1. GeSi2O6 (space group No. 21), +1% strain applied along the [001] axis: r²SCAN cell parameter a 5.101 Å, lattice parameter b 8.980 Å, unit-cell parameter c 5.714 Å, ρ 2.852 g/cc, avg. NN distance rNN 1.623 Å, shortest Ge–neighbor distance in the first coordination shell 1.728 Å
2. ordered Ge0.25Si0.75 (space group No. 160), biaxially strained by -2% in the (0001) plane: GGA-PBEsol cell parameter a 3.811 Å, unit-cell parameter c 19.21 Å, ρ 3.235 g/cc, avg. NN distance rNN 2.347 Å, shortest Si–neighbor distance in the first coordination shell 2.339 Å, longest Si–neighbour distance in the first coordination sphere 2.404 Å
3. ordered AuAg2Cl2.5Br0.5 (space group No. 156): GGA-PBE cell parameter a 4.385 Å, unit-cell parameter c 20.21 Å, ρ 5.341 g/cc, avg. NN distance rNN 2.591 Å
4. potassium tetrafluoropalladate(II) (K2PdF4) (space group No. 139), biaxially strained by -3% in the (001) plane: GGA-PBE cell parameter a 4.255 Å, unit-cell parameter c 13.39 Å, ρ 3.571 g/cc, avg. NN distance rNN 2.277 Å, shortest K–neighbor distance in the first coordination shell 2.614 Å, longest K–neighbour distance in the first coordination sphere 3.019 Å
5. hafnium(IV) chloride (HfCl4) (space group No. 13): PBE+D3(BJ) cell parameter a 6.310 Å, lattice parameter b 7.385 Å, unit-cell parameter c 6.176 Å, ρ 3.900 g/cc, avg. NN distance rNN 2.376 Å, conventional unit-cell parameter β 108.6 degrees [measured: a = 6.327, b = 7.377, c = 6.2 Å (diffraction, on the paper's own axes), density = 3.9 g/cm³]
6. K4SbTaO6 (space group No. 143): GGA-PBE cell parameter a 6.127 Å, unit-cell parameter c 6.589 Å, ρ 4.303 g/cc, avg. NN distance rNN 2.206 Å
7. ordered In0.5Ga0.5P0.25As0.5Sb0.25 (space group No. 25): GGA-PBEsol cell parameter a 4.188 Å, lattice parameter b 8.392 Å, unit-cell parameter c 5.939 Å, ρ 5.344 g/cc, avg. NN distance rNN 2.503 Å, shortest As–neighbor distance in the first coordination shell 2.491 Å
8. Hf3Ni2Si3 (space group No. 63): GGA-PBEsol cell parameter a 3.812 Å, lattice parameter b 9.734 Å, unit-cell parameter c 12.81 Å, ρ 10.30 g/cc, avg. NN distance rNN 2.433 Å, shortest Hf–neighbor distance in the first coordination shell 2.686 Å [measured: a = 3.831, b = 9.862, c = 13.003 Å (diffraction, on the paper's own axes), density = 9.97 g/cm³ (orthorhombic, X-ray density, X-ray diffraction)]